According to WC, MgLa2WO6 [R-3] (remark: doubtful: the gap is so narrow that the bands may be crossed or inverted) has a theoretical minimum direct energy gap of 0.165 eV. At the PET-OMat-S (machine-learned potential) level, CoPO4 [P3_121] shows a polycrystalline shear modulus in the Voigt-Reuss-Hill approximation of 16.14 GPa, a Hill Young's modulus EH of 39.97 GPa, an elastic tensor component C11 of 39.24 GPa, an elastic tensor component C12 of 13.62 GPa, an elastic tensor component C13 of 17.94 GPa and an elastic tensor component C33 of 56.37 GPa. According to DFT-PBEsol, Ti4C3Si MAX phase (remark: doubtful) has a density of states N(E) averaged over approximately EF ± 0.4 eV of 0.249 states/eV per atom. At the DFT-PBE level, RuGe2 [Fm-3m] shows a density of states N(E) averaged over approximately EF ± 0.2 eV of 0.806 states/eV per atom and an average electron speed at the Fermi level of 4.579 10⁵ m/s. At the DFT-r2SCAN level, Y3Al4N7 [C2/m] shows a direction-averaged hole mass mh (harmonic mean) of 0.618 m_0. As measured, unstrained SiO2 (P42/mnm) has an optical gap of 8.75 eV (single crystal, 290 K, optical absorption threshold). At the GW (G0W0@PBE) level, stishovite (SiO2) ([110]–[001] shear strain: +2.25%) shows a theoretical minimum direct energy gap of 7.844 eV. At the optB88-vdW level, B2NP [Cmm2] shows a mean atomic volume of 13.0 Å³ per atom. Measurements on BiTeCl (P63mc) find an electron mass of 0.191 m_e (doped, in the basal plane, Shubnikov-de Haas oscillations). According to rVV10, BiTeCl [P6_3mc] (-0.75% uniaxial deformation along [0001]) has an electron band mass of 0.20 m_0. According to AM05, CsReS4 [I4_1/amd] has a mean atomic volume of 35.7 Å³ per atom. At the DFT-PBEsol level, Sc2AlN3 [P-3m1] (P-3m1 order with 17% unlike pairs) shows a mean atomic volume of 10.2 Å³ per atom. At the PW91 level, Hf2ZrTiO8 [P-42m] (biaxial ε∥ = +2.4%, (001) plane) (remark: doubtful) shows a direction-averaged hole mass mh (harmonic mean) of 1.931 m_0. At the DFT (LDA) level, Cd2STe [R3m] shows a lowest ω_opt(Γ) (< 0 if imaginary) of 32.54 cm^-1.